[r2SCAN] tetragonal Ruddlesden-Popper Sr3Hf2O7, at 1.5 GPa: hole mass (harmonic mean over directions) = 1.386 m_e
[GFN1-xTB (tight binding)] ordered Ga0.5Al0.5P in Cm, +1.2% strain applied along the [010] axis: volume = 22.1 Å³/atom
[PET-OMat-S (machine-learned potential)] WTcO6 in P4/mmm: volume = 13.8 Å³/atom
[LDA] O3-potassium chromium disulfide, -1.2% equibiaxial strain in (0001): largest spin moment on one atom = 2.899 μB; vs measured: unstrained KCrS2 (R-3m): ordered moment = 3.04 μB (powder, for Cr, neutron diffraction)
[AM05] ordered In0.75Ga0.25P in P-43m: volume = 24.4 Å³/atom
[r2SCAN] TiRuO3 in R3c, +1% strain applied along the [0001] axis: calculated band gap = 0.57 eV
[PBE] La2AlLuO6 in Pm: energy of formation = -3.31 eV/atom
[PBE] Ru5Cu2Al7 in P4/mmm (remark: doubtful: it includes the strain energy of another functional's geometry): energy of formation = -0.56 eV/atom
[BLYP] rock-salt lutetium monoselenide in Fm-3m (remark: doubtful: it includes the strain energy of another functional's geometry): energy of formation = -1.46 eV/atom
[PET-OMat-S+D3(BJ) (machine-learned potential)] CdMgSSe in R3m: energy of formation = -0.97 eV/atom
[PW91] ordered Zr0.25Ti1.75N in Cm, +2% equibiaxial strain in (001): volume = 13.2 Å³/atom
[PBEsol] ordered In0.75Al0.25P in R3m, cell parameters taken from In3AlAs4: mean distance to the nearest neighbour = 2.558 Å, mean distance from the P site to its 4 nearest neighbours = 2.594 Å
[PET-OMat-S (machine-learned potential)] tetragonal SRO in I4/mcm, +0.75% strain applied along the [100] axis: energy relative to the unstrained cell = 0.381 meV/atom, uniaxial stress, positive in tension = 1.238 GPa
[rev-vdW-DF2] HfSi4C3Ge2 in R3m: density of states within about 0.2 eV of the Fermi level = 0.270 states/eV per atom
[PBEsol] TiPb3O6 in P4/mmm (remark: doubtful): calculated smallest direct gap = 0.721 eV
[PBEsol] Pb2SrP2O8 in R-3m, cell parameters taken from Ba2SrP2O8 (remark: doubtful): hole mass (harmonic mean over directions) = 2.917 m_e